We ran PBEsol on the (0001) facet of LiZn<sub>3</sub> (P6<sub>3</sub>/mmc, No. 194) (8.6 Å film) and found that its work function is 4.19 eV. We ran PBEsol on the (11-20) facet of TiMoC (P3m1, No. 156) (7.5 Å film) and found that its work function is 3.60 eV. We ran PBEsol on the (001) facet of Ba<sub>2</sub>CuO<sub>3</sub> (Immm, No. 71) (19.4 Å film) and found that its work function is 1.70 eV. When a (110) slab of WGeSi (about 9 Å thick, with Pt for the outermost Ge) is calculated with SCAN, the work function is 5.10 eV. When the (111) facet of Zr<sub>3</sub>Al (Pm-3m, No. 221) (5.1 Å film) is calculated with BLYP, the work function is 3.10 eV. When the (110) surface of TiTaSi4 (F222) (6.3 Å film) is calculated with PBE, the work function is 4.21 eV. We ran PBE on the (010) facet of GeSi<sub>4</sub>C (Imm2, No. 44) (7.3 Å film) and found that its work function is 4.74 eV. We ran r2SCAN on the (11-20) facet of TiHfCN (R3m, No. 160) (7.9 Å film) and found that its work function is 3.21 eV. When the (001) surface of MnTe2 (Pa-3) (12.8 Å film) is calculated with LDA, the work function is 4.91 eV. We ran LDA on a sheet of CoI2 (P-3m1) (4 layers) and found that its work function is 4.76 eV. We ran r2SCAN on the (0001) facet of EuCd<sub>2</sub>As<sub>2</sub> (P-3m1, No. 164) (21.3 Å film) and found that its work function is 3.25 eV. When a nanosheet of graphite (C) (P6<sub>3</sub>/mmc, No. 194) (3 layers) is calculated with LDA, the work function is 4.67 eV. In experiments on C (graphene, P63/mmc), the work function is 4.6 eV (monolayer).